First-principles data

[r2SCAN] half-Heusler LiMgP: calculated band-gap energy = 1.90 eV; vs lab value: optical gap = 2.43 eV (taken as a direct gap, at an unstated temperature)
[HSE06] Ba3ZrTi2O9 (P4mm), at 20 GPa: calculated band-gap energy = 3.44 eV